Simulation summary

HSE06 run on durangite (NaAlAsO4F), neutral fluorine vacancy (VF), 32-atom cell, chemical potentials of the pure elements (remark: doubtful: it includes the strain energy of another functional's geometry) finished: formation energy = 6.79 eV
LDA run on Na2RhF6 (sodium rhodium fluoride) (space group P-31m, no. 162) finished: calculated widest gap near the Fermi level = 1.863 eV, calculated gap between filled and empty levels = 0.000 eV
r2SCAN run on Al2 Ga2 P3 Sb1 (space group C2, no. 5) finished: lattice constant a = 12.57 Å, lattice constant b = 5.635 Å, lattice constant c = 5.633 Å
HSE06 run on B2 O6 Sn1 Ti1 (space group R-3, no. 148), bismuth replacing titanium (BiTi), 1-in-4 replacement (remark: doubtful: the cells may differ in a second way, such as a distortion that only some of them made, so their differences needn't come from the stated change) finished: lattice constant a = 4.853 Å, lattice constant c = 17.86 Å, change in volume per atom = 8.728 %
rev-vdW-DF2 run on Bi4 Cl4 S2 Se1 Te1 (space group Cm, no. 8) finished: volume = 29.8 Å³ per atom
HSE06 run on Ge1 K1 S4 Y1 (space group P21, no. 4), neutral sulfur vacancy (VS) (site 1 of 4), simulation box of 28 atoms finished: calculated widest gap near the Fermi level = 2.962 eV, calculated gap between filled and empty levels = 2.962 eV [experimental value: undoped Ge1 K1 S4 Y1 (P21): band gap = 3.15 eV]
r2SCAN+SOC run on As1 N5 Ta1 Zr5 (space group Cm, no. 8), near pair (remark: doubtful: it includes the strain energy of another functional's geometry) finished: interaction energy of the pair (negative for attraction) = -1.268 eV
r2SCAN run on ZnBi2F8 (zinc bismuth fluoride) (space group C2/m, no. 12), (010) face, thickness t = 7.3 Å finished: surface energy = 0.44 J/m²
PBEsol run on Cu-Sn compound CuSn2 (space group Fm-3m, no. 225), lead replacing tin (PbSn), 1-in-16 replacement (remark: doubtful) finished: density of states within about 0.4 eV of the Fermi level = 0.475 states/eV per atom
PET-OMAD-S (machine-learned potential) run on As1 N3 Zr4 (space group Pm-3m, no. 221) finished: volume = 14.0 Å³ per atom
r2SCAN run on Pb3Zr2TiO9 (lead zirconium titanium oxide) (space group Cm, no. 8), tin replacing zirconium (SnZr), 1-in-6 replacement finished: calculated widest gap near the Fermi level = 3.144 eV, calculated gap between filled and empty levels = 3.144 eV
r2SCAN run on Ta2Nb5N7 (tantalum niobium nitride) (space group P-6m2, no. 187) finished: formation energy = -1.34 eV per atom
PBEsol run on Pt-Ag-Cu-Al compound PtAgCuAl3 (space group Pmm2, no. 25), manganese replacing copper (MnCu), 1-in-4 replacement finished: density of states within about 0.4 eV of the Fermi level = 0.450 states/eV per atom, spin polarisation near the Fermi level = -11.77 %, net spin moment of the cell = 2.328 μB, largest spin moment on one atom = 2.527 μB
r2SCAN+rVV10 run on KInS (potassium indium sulfide) (space group Cmcm, no. 63), (001) face, thickness t = 9.0 Å finished: electron affinity = 2.63 eV
r2SCAN run on Ge1 Sn1 Te2 (space group Cm, no. 8), neutral tellurium vacancy (VTe) (site 6 of 8), 48-atom cell, chemical potentials of the pure elements finished: formation energy = 2.41 eV
PBEsol run on Hg1 Po1 (space group P3121, no. 152), (10-10) face, thickness t = 13.3 Å finished: surface energy = 0.41 J/m²
LDA run on full-Heusler MnCo2Sn, rhodium replacing cobalt (RhCo), 1-in-16 replacement finished: density of states within about 0.4 eV of the Fermi level = 0.523 states/eV per atom, net spin moment of the cell = 40.17 μB, largest spin moment on one atom = 3.073 μB
HSE03 run on Mn-Zn-Ga compound Mn5ZnGa4 (space group P4/mmm, no. 123), (110) face, thickness t = 7.6 Å finished: work function = 4.17 eV
PBEsol run on Pt2Pd5Al (space group Pbam), neutral Pd-on-Al antisite, 32-atom cell finished: density of states within about 0.4 eV of the Fermi level = 1.159 states/eV per atom
r2SCAN+D3(BJ) run on FrInO2 (francium indium oxide) (space group I-42d, no. 122), neutral oxygen vacancy (VO), simulation box of 32 atoms finished: calculated widest gap near the Fermi level = 1.989 eV, calculated gap between filled and empty levels = 1.989 eV
HSE06 run on reidite (ZrSiO4) (space group I41/a, no. 88), sulfur replacing oxygen (SO), 1-in-16 replacement finished: calculated widest gap near the Fermi level = 4.300 eV, calculated gap between filled and empty levels = 4.300 eV [experimental value: undoped ZrSiO4 (phase not stated): band gap = 6.5 eV (approximate)]
HSE06 run on chalcopyrite-type ZnSnSb2 finished: calculated widest gap near the Fermi level = 0.580 eV, calculated gap between filled and empty levels = 0.580 eV [experimental value: band gap = 0.4 eV (chalcopyrite, 298 K)]
PBEsol0 run on TiS (space group I41md), Zr substituting for Ti, 1 in 18 finished: calculated widest gap near the Fermi level = 0.697 eV, calculated gap between filled and empty levels = 0.697 eV
mBEEF run on Ca-La-In compound CaLa3In8 (space group R3m, no. 160) finished: density of states within about 0.4 eV of the Fermi level = 0.577 states/eV per atom
r2SCAN run on AlB3N4 (space group R3m) finished: formation energy = -1.14 eV per atom
HSE06 run on Ba4SbBiO (space group I4mm), Te substituting for Sb, 1 in 5 finished: largest spin moment on one atom = 0.014 μB
AFQMC run on zinc blende AlN finished: volume = 10.5 Å³ per atom [experimental value: AlN (P63mc): volume = 10.43 Å³/atom (diffraction)]
PBEsol run on RuCu2Al3 (space group P4/mmm), neutral C interstitial, 24-atom cell finished: density of states within about 0.4 eV of the Fermi level = 0.239 states/eV per atom
HSE06 run on NiAs-type IrSn, substitutional Bi impurity at the Ir site, doped with 8.33% bismuth finished: density of states within about 0.4 eV of the Fermi level = 0.377 states/eV per atom
MS-PBEl run on Ga3Al2P2As3 (space group Cm), neutral Al-on-As antisite (next to 3 Al and 1 Ga), 30-atom cell, from the pure elements (remark: doubtful: it includes the strain energy of another functional's geometry) finished: formation energy = 3.76 eV
HSE06 run on Na3AlF6 (space group P21/c), neutral Na vacancy (8-fold site), 40-atom cell finished: calculated widest gap near the Fermi level = 9.052 eV, calculated gap between filled and empty levels = 0.050 eV, net spin moment of the cell = 1 μB, largest spin moment on one atom = 0.158 μB
PBEsol run on Zr5Se4 (zirconium selenide) (space group I4/m, no. 87), (110) face, thickness t = 21.9 Å finished: work function = 3.51 eV